When chalcopyrite ZnSnAs2 [I-42d] is calculated with DFT-PBEsol, the atomic volume is 25.1 Å^3/atom. Measurements on it find a volume of 25.04 Å³/atom (diffraction).